First-principles data

Crystal  Space group  Case  Functional  Remark  Result  measured
hexagonal FeGe  P6/mmm  (10-11) surface, 10.6 Å film  HSE  doubtful: it includes the strain energy of another functional's geometry  surface formation energy 1.81 J m⁻²  -
V3Al  Pm-3n  Ge substituting for Al, 12.5% Ge  DFT-LDA  -  electronic DOS in a window of about ±0.4 eV centered on the Fermi energy 1.481 states/eV per atom  -
Lu₂ZnO₄  No. 12  Luᵢ⁰ defect, 28-atom host supercell  HISS  -  theoretical maximum gap around the Fermi energy 1.321 eV; theoretical HOMO-LUMO gap 1.321 eV; net μ_spin per cell 1 μB; largest single-site spin moment (m_max) 0.056 μB  -
TiPdGe  No. 186  -  GGA-PBEsol  -  cell volume per atom 15.6 Å³/atom  TiPdGe (P-62m): volume = 15.52 Å³/atom (293 K, diffraction)
ScSH  No. 187  -  r²SCAN  -  cell volume per atom 12.5 Å³/atom  -
Zr₈C₄N  No. 166  -  HSE  -  E_form -1.02 eV/atom  -
(101) Y₂ScAu₂ surface  No. 127  11.8 Å thick layer  BLYP  -  electronic DOS in a window of about ±0.2 eV centered on the Fermi energy 1.298 states/eV per atom  -
Hf₂ZrCN₂  No. 71  -  r²SCAN  -  cell volume per atom 12.1 Å³/atom  -
(100) Sr₂Pd₂Ga surface  No. 43  10.1 Å thick layer  SG4  -  electronic DOS in a window of about ±0.2 eV centered on the Fermi energy 0.705 states/eV per atom  -
(112̄0) LuScO₂ surface  No. 166  5.2 Å thick layer  r2SCAN+rVV10  -  work function Φ 2.93 eV  -
(110) CaSc₂Pt₃ surface  No. 123  9.2 Å thick layer  MS-B86bl  -  work function Φ 3.22 eV  -
Ti₂CoAl  No. 160  -  r²SCAN  -  theoretical VBM–CBM gap 0.00 eV  -
NbRh  Pmma  Pt substituting for Rh (site 2 of 2), 1 in 12  BEEF-vdW  -  electronic DOS in a window of about ±0.4 eV centered on the Fermi energy 0.886 states/eV per atom  -
Ba₄V₂Se₅S₃  No. 1  -  r²SCAN  -  net magnetization 0.14 Bohr magnetons per atom  -
(010) double perovskite Ca₂AlTaO₆ surface  -  5.4 Å thick layer  HSE  -  average nearest-neighbour interatomic distance 1.913 Å; film thickness t from the outermost nuclear positions 4.814 Å; min. internuclear distance 1.747 Å  -
(101̄1) W₄Ni₉ surface  No. 166  3.9 Å thick layer  GGA-PBEsol  -  surface formation energy 2.84 J m⁻²  -